Simulation summary

| Compound | Space group | System | Method | Computed Eg [eV] | measured |
|---|---|---|---|---|---|
| BeH2 | I-42d | uniaxially strained by -3.6% along [100] | RS-DDH | 6.85 | - |
| K2HfTeO6 | Fm-3m | uniaxially strained by -1.2% along [001] | B3PW91 | 4.56 | - |
| CuAg2SnTe4 | I-42m | - | DFT-PBEsol | 0.00 | - |
| Sn2Ge3Si3 | Amm2 | - | HISS | 0.70 | - |
| ZnCd2C3N6 | C2/m | +1% biaxial strain in the (010) plane | DD-RSH-CAM | 4.63 | - |
| Ba2SrSeO6 | Fm-3m | on the lattice of Ba2CaSeO6 | MN12-SX | 5.56 | - |
| MgZn7S4O4 | Cm | - | DFT-r2SCAN | 1.61 | - |
| CdBe3SeTe3 | R3m | at 2 GPa | DFT-HSE06 | 2.71 | - |
| HfTiOS | P6_3mc | - | HSEsol+SOC | 0.00 | - |
| V4C2SSe | P-6m2 | - | DFT-HSE06 | 0.00 | - |
| BeHg3S4 | I-42m | - | DFT-PBEsol | 0.43 | - |
| CdSnGeZnO4 | Pm | - | DFT (LDA) | 0.70 | - |
| ZrMo5 | Cmmm | - | DFT-HSE06 | 0.00 | - |
| K3Mg2BiO6 | C2/m | - | HISS+SOC | 4.72 | - |
| Sn2O3 | P2_1/c | with the lattice vectors of Pb2O3 | DFT-HSE06 | 1.92 | - |
| ordered Mg0.875Cd0.125O | Cmmm | - | DFT-HSE06 | 4.30 | - |
| Rh2CdIn | P4/mmm | - | DFT-PBEsol | 0.00 | - |
| VSn3Se8 | P2/m | - | rVV10 | 0.00 | - |
| CsKRb2Ag4Te4 | I4mm | - | GW (G0W0@PBEsol) | 1.50 | - |
| CuPd | P-6m2 | - | DFT-HSE06 | 0.00 | CuPd (Pm-3m): band gap 0 eV (metallic, no gap) |
| BaZrO3 | I4/mcm | - | DFT-HSE06 | 4.73 | BaZrO3 (cubic perovskite, Pm-3m): band gap 5.3 eV |
| ordered Ge0.25Si0.75 | C2/m | - | DFT-HSE06 | 1.07 | - |
| Ga4C3 | R-3m | (0001) biaxial strain, ε = -0.8% | GW (G0W0@r2SCAN) | 0.92 | - |
| CaNi2LiZn2 | P-3m1 | - | HSE03 | 0.00 | - |
| SrMg2AuGa | I4mm | - | DFT-HSE06 | 0.00 | - |
| Mg3Cd3Se2Te4 | P3m1 | - | DFT-HSE06 | 1.74 | - |
| TiZn2Sn | P4/mmm | - | DFT-HSE06 | 0.00 | - |
| rutile GeO2 | - | - | HSE12 | 4.32 | band gap 4.68 eV (rutile) |
| Te5Se3O16 | Pm | - | DD-r2SCANH | 5.39 | - |
| ordered Sn0.125Si0.875 | R3 | (0001) biaxial strain, ε = +4.5% | GFN1-xTB (tight binding) | 0.00 | - |
| TiTa2N | P4/nmm | - | DFT-r2SCAN | 0.00 | - |
| Zr3V3Au2 | R32 | - | DFT-PBEsol | 0.00 | - |